DFT results

We ran DFT-HSE06 on the (110) NiYLa2 surface (space group P4mm) (7.4 Å thick film) and found that its electron work function is 2.7 eV.
When a neutral missing As atom (v_As) (site 4 of 4) in Ga3In3P2As4 (space group P1) (supercell size: 24 atoms, reference: pure elements) is calculated with DFT-HSE06 (remark: doubtful: it includes the strain energy of another functional's geometry), the formation energy E_f is 2.8 eV.
We ran LAK on a neutral Ga-on-Sn antisite (Ga_Sn) (site 2 of 3) in Sn4GaMg3Sr2 (space group P-4m2) (supercell size: 30 atoms, reference: pure elements) (remark: doubtful: it includes the strain energy of another functional's geometry) and found that its formation energy E_f is -0.1 eV.
We ran DFT-PBEsol on a substitutional Fe impurity at the B site (Fe_B) in cubic BAs (space group F-43m) (1 out of 27) and found that its calculated energy separation between the highest filled and lowest empty states is 0.000 eV.
When the (110) Nowotny–Juza ZnLiAs surface (8.3 Å thick film) is calculated with r2SCAN+D3(BJ), the conduction band minimum below the vacuum level is 2.7 eV.
When SrPd2Al (space group Pmmn) is calculated with DFT-HSE06 (remark: doubtful: it includes the strain energy of another functional's geometry), the formation energy from the elements is -0.9 eV per atom.
When the (100) ScLaP surface (space group I4/mmm) (8.3 Å thick film) is calculated with rev-vdW-DF2, the density of states within about 0.2 eV of the Fermi energy is 1.239 states/eV per atom.
When a two-dimensional structure of ordered SnS1.5Se0.5 (space group P-1) (thickness 1 layer) is calculated with r2SCAN+D3(BJ), the conduction-band effective mass is 0.36 m_e.
We ran MACE-MPA-0 (machine-learned potential) on BaSrZrTaO6 (space group F-43m) and found that its mean atomic volume is 14 Å^3/atom.
When the (100) surface of BaAu2GaAl (space group I-4m2) (4.5 Å film) is calculated with DFT-PBEsol, the density of states within about 0.2 eV of the Fermi energy is 0.952 states/eV per atom.
When In2IrCoFe2Ti2 (space group P-4m2) is calculated with SevenNet-0 (machine-learned potential), the mean atomic volume is 15 Å^3/atom.
We ran HISS on Ag5Cu (space group P4/mmm) and found that its density of states within about 0.2 eV of the Fermi energy is 0.230 states/eV per atom.
We ran DFT-r2SCAN on chalcopyrite CdGeP2 (space group I-42d) and found that its energy at which optical absorption first reaches 10 per micrometre is 2.108 eV, its reflectance R at λ = 589 nm is 40.17 %, its real part of the complex refractive index at 589 nm is 4.412, its 589 nm extinction coefficient is 0.452, its real part of the complex refractive index at 193 nm is 1.534 and its 193 nm extinction coefficient is 2.471. Experiment gives it a refractive index of 3.15 (chalcopyrite, at 10600 nm).
We ran DFT-PBEsol on a neutral In-on-Mg antisite in SrMg4In8 (space group C2/m) (26-atom cell) and found that its density of states within about 0.4 eV of the Fermi energy is 0.430 states/eV per atom.
We ran HSE12s on a substitutional P impurity at the Si site (P_Si) in CuSiO3 (space group Pmma) (25% P doping) (remark: not the ground state; doubtful) and found that its calculated maximum gap around the Fermi energy is 3.594 eV. In experiments on undoped CuSiO3 (dehydrated dioptase, R-3), the band gap is 3.52 eV (powder, 300 K, UV-VIS reflectance).
We ran HSE06+D3(BJ) on a neutral Te-on-W antisite in NbWS3Te (space group Pm) (36-atom cell) and found that its density of states within about 0.4 eV of the Fermi energy is 0.288 states/eV per atom.
When a substitutional In impurity at the Pd site (In_Pd) (site 2 of 4) in Pd9Y2Te (space group P4/mmm) (1 out of 36) is calculated with DFT-PBEsol, the energy of substitution is -0.3 eV.
When the (110) ZnW2Ti3 surface (space group P4/mmm) (6.7 Å thick film) is calculated with WC, the calculated bandgap is 0.0 eV.
We ran DFT-PBEsol on GaIn2As2Sb (space group P-3m1) and found that its formation energy from the elements is 0.0 eV per atom.
When the (110) surface of TiRhAs (space group F-43m) (4.1 Å film) is calculated with MS2, the conduction band minimum below the vacuum level is 3.8 eV.
We ran PBEsol+DMFT on Ni2LiIO6 (space group R3) and found that its maximum PM-phase persistent d-shell moment is 1.839 μB and its maximum short-time (τ = 0) d-shell moment is 1.894 μB.
We ran SevenNet-l3i5 (machine-learned potential) on PtV2Si2 (space group P4/mbm) and found that its G_VRH is 58.57 GPa, its E_VRH is 160.0 GPa, its C11 is 321.0 GPa, its C12 is 187.8 GPa, its C13 is 173.6 GPa and its C33 is 188.2 GPa.
When GaAl7Zn2Pd6Sr4 (space group I-42m) is calculated with DFT-r2SCAN, the crystallographic density D_x is 5.663 g/cm³, the nearest-neighbor distance averaged over all atoms is 2.720 Å, the unit-cell edge length a is 6.247 Å, the unit-cell edge length c is 20.71 Å, the mean Ga–neighbor distance (4 nearest neighbors) is 2.581 Å and the mean Al–neighbor distance (4 nearest neighbors) is 2.562 Å.
When Bi2Te3SeCl8 (space group P1) is calculated with r2SCAN+D3(BJ), the conduction-band effective mass is 1.50 m_e.